ZrSc4Mg (space group P4/mmm, No. 123); HSE06; theoretical band-gap energy 0.0 eV
YLiSe2 (space group P4/mmm, No. 123); HSE06; theoretical band-gap energy 1.0 eV
Ti2Ta2CN (space group P-3m1, No. 164); PBEsol+DMFT; theoretical band-gap energy 0.0 eV
YSc2Rh3Ni3In3 (space group Imm2); LDA; theoretical band-gap energy 0.0 eV
ordered Hf0.6Zr0.4S1.2Se0.8 (space group P3m1, No. 156), at 0.5 GPa; r2SCAN+D3(BJ); theoretical band-gap energy 0.5 eV
In2CuAgSe4 (space group I-4, No. 82), +1.5% shear strain between [001] and [100]; HISS; theoretical band-gap energy 1.3 eV; vs experimental value: In2CuAgSe4 (alloy, I-42d): band gap = 1.09 eV (film, 300 K, optical transmission)
Cu2MgGeTe3Se (space group Cm, No. 8); HSE06; theoretical band-gap energy 1.0 eV
AlGa2BN4 (space group P-42m, No. 111), +1.5% biaxial strain in the (001) plane; r²SCAN; theoretical band-gap energy 3.3 eV